crystal	space group	case	experimental value	theory	remark	result
Ni₃Co₆NbTi₂	R3m	-0.5% (112̄0) biaxial strain	-	r2SCAN meta-GGA	-	lattice strain Δd/d0 of the (112̄0) planes 0.392 %
ordered HgS₀.₂₅Te₀.₇₅	P4̄3m	+1.5% (001) biaxial strain	-	GAM	-	strain energy per atom 1.286 meV per atom; average in-plane normal stress (+ tensile, − compressive) 0.444 GPa
CuRh₅Mn₂	I4/mmm	-	-	DFT (PBEsol)	not the ground state	volume 13 Å³/atom
CrVZrN3	P3m1	-	-	OFR2	doubtful	DOS within ~0.2 eV of EF 0.567 states/eV per atom; spin polarization around the Fermi energy -33.18 %; largest atomic spin magnetic moment 2.431 Bohr magnetons
Zr₃PbBa₂O₉	C2	biaxially strained by +3.6% in the (100) plane, cell otherwise fixed	-	r2SCAN meta-GGA	-	CBM effective mass 0.80 m_0
In₃S₄	Fd3̄m	-1% (001) biaxial strain	-	AM05	-	DOS within ~0.4 eV of EF 0.333 states/eV per atom
Tl₂Zr	I4₁/amd	-	-	r2SCAN meta-GGA	-	theoretical density 11.73 g/cm^3; average nearest-neighbor distance 3.094 Å; cell length a 4.469 Å; unit-cell edge length c 28.36 Å; mean Tl-site bond distance (CN = 12) 3.223 Å
MoMgS₄	P2/c	-	-	r2SCAN meta-GGA	-	theoretical density 3.378 g/cm^3; average nearest-neighbor distance 2.318 Å; cell length a 5.662 Å; unit-cell edge length b 7.219 Å; unit-cell edge length c 5.977 Å; angle between the a and c axes of the conventional cell 90.02 °
SnCuCo	I4mm	P = 8 GPa	-	r2SCAN meta-GGA	-	cell length a 3.199 Å; unit-cell edge length c 7.954 Å; theoretical density 9.839 g/cm^3; average nearest-neighbor distance 2.576 Å; mean Sn-site bond distance (CN = 14) 2.798 Å
IrMnP	P6̄2m	-	-	DFT (PBEsol)	-	aggregate shear-wave velocity VS 2.567 km s⁻¹; ΘD (elastic) 365.1 K
Pt₂ZrLi	P4/mmm	-	-	DFT-LDA	-	volume 15 Å³/atom
Mn5Fe	Cm	-0.8% biaxial strain in the (100) plane	-	HSE06 hybrid DFT	-	DOS within ~0.2 eV of EF 0.506 states/eV per atom; strain energy per atom 1.940 meV per atom; average in-plane normal stress (+ tensile, − compressive) -3.939 GPa
UO₃	P6/mmm	-	UO3 (δ, ReO3 structure, Pm-3m): formation enthalpy = -1213.5 kJ/mol, or -3.1443 eV/atom (298 K)	SCAN+rVV10	-	formation energy from the elements -3.1 eV per atom
CdSn₅Se₆	C2/m	using the Sn₅GeSe₆ cell parameters	-	HSE06 hybrid DFT	-	calculated smallest direct gap 0.354 eV
SnMn₂Se₄	I4̄2m	using the Mn₂GeSe₄ cell parameters	-	PET-OMat-S (machine-learned potential)	doubtful: it relaxed to a cell whose proportions differ from the given one's by over 8%	G_VRH 9.91 GPa; E_VRH 26.82 GPa; Poisson's ratio (Hill) 0.353; longitudinal sound velocity vl (polycrystalline) 3.041 km s⁻¹; aggregate shear-wave velocity VS 1.449 km s⁻¹; ΘD (elastic) 161.0 K
InPd₂RuMg₃Ge₂	Amm2	-	-	HISS	-	volume 17 Å³/atom
Na₂SeO₄	Cmcm	under uniaxial strain of +0.75% in the [010] direction	unstrained Na2SeO4 (Fddd): volume = 13.94 Å³/atom (diffraction)	r2SCAN meta-GGA	-	volume 14 Å³/atom
ScCaSb₂	I4/mmm	-	-	PET-OMAD-S (machine-learned potential)	without LO-TO splitting	ω_max(Γ) 265 cm-1
LaMn2Si2C	P4/mmm	spins alternating (100) planes	-	r2SCAN meta-GGA	-	magnetic moment 0.0 μB/atom
Tl2VCl5Br	I4mm	-	-	r2SCAN meta-GGA	doubtful: the average over energy may be far from the value at the Fermi level itself, and can even change the other way	DOS within ~0.2 eV of EF 0.504 states/eV per atom
PtZr₄Si₄	C2/m	-	-	HSE12s	-	calculated band gap 0.0 eV
cubic SnTiO3	Pm-3m	started as Pm-3m	-	WC	-	ΔE relative to P4mm 71.08 meV per atom
NiAu₂Cr	I4̄m2	under uniaxial strain of -2.4% in the [110] direction	-	PBEsol+DMFT	-	largest local d moment surviving at long times in the paramagnet 4.099 Bohr magnetons; maximum short-time (τ = 0) d-shell moment 4.223 Bohr magnetons
Pt₃Sn₂S₄Se₆	P3m1	-	-	r2SCAN+D3(BJ)	doubtful: it includes the strain energy of another functional's geometry	formation energy from the elements -0.5 eV per atom
SnSi₄Ge₄C	Cm	-	-	r2SCAN meta-GGA	-	shortest bond length from Ge to its first coordination sphere 2.362 Å; maximum distance from Ge to its first-shell neighbors 2.628 Å
Cs3KAg2P2	Pm	-	-	DD-r2SCANH	-	calculated band gap 2.0 eV
Ba₂Zn₂GeSn	P6̄m2	under uniaxial strain of -3% in the [0001] direction	-	DFT (PBEsol)	-	volume 28 Å³/atom
ordered InP₀.₂As₀.₈	Imm2	+2.25% (100) biaxial strain	-	PBEsol0	doubtful: the k-mesh, or the interpolation on it, may be too coarse	calculated band gap 0.7 eV
SnTa₂	I4/mmm	-	-	AM05	-	DOS within ~0.2 eV of EF 0.452 states/eV per atom; average band velocity magnitude at EF 5.059 10⁵ m/s
NiTeBr	R3m	using the RhTeBr cell parameters	-	PBEsol+DMFT	-	calculated band gap 0.0 eV
AgLa₅S₈	I4̄	+0.8% (100) biaxial strain	-	r2SCAN meta-GGA	-	CBM effective mass 0.84 m_0
SnInO₃	P3̄1m	-	-	DFT (PBEsol)	-	C13 56.29 GPa; C33 111.9 GPa; C44 16.03 GPa; Poisson's ratio (Hill) 0.351; longitudinal sound velocity vl (polycrystalline) 4.778 km s⁻¹; aggregate shear-wave velocity VS 2.287 km s⁻¹